formula	symmetry	theory	calculated band gap [eV]	experimental value
tetragonal Au2PtCs4	No. 122	hybrid DFT (HSE06)	2.04	-
Hf2Co2Al	P4/mbm	DFT (r2SCAN)	0.00	-
triclinic Ta2Sn4Hf2O13	No. 1	hybrid DFT (HSE06)	2.23	-
orthorhombic Sb2Se2S	No. 62	G0W0 with spin-orbit coupling	1.51	Sb2Se2S (alloy, Pnma): band gap 1.25 eV (nanostructure, optical absorption)
orthorhombic LiO2	No. 61	hybrid DFT (HSE06)	2.14	-
Ni3GaP3	Imm2	r²SCAN+rVV10	0.00	-
tetragonal Sn2W3	No. 123	DFT (r2SCAN)	0.00	-
B-site ordered inverse spinel Fe2NiO4	No. 91	hybrid DFT (HSE06)	3.03	-
trigonal In2Sc3N5	No. 164	DFT (r2SCAN)	0.40	-
orthorhombic Sc2S3	No. 70	DFT (r2SCAN)	1.38	band gap 2.53 eV (powder, diffuse reflection spectroscopy)
Cs3BaInSn3	C2/c	hybrid DFT (HSE06)	0.47	-
ZnHfRuO6	P321	r²SCAN+rVV10	0.00	-
V2NiCu	P2/m	DFT (r2SCAN)	0.00	-
monoclinic GaCs6Sb3	No. 11	r²SCAN+rVV10	1.00	-
tetragonal AlCuSi2N4	No. 82	hybrid DFT (HSE06)	3.53	-
RbCeHgO3	Cmmm	DFT (r2SCAN)	0.85	-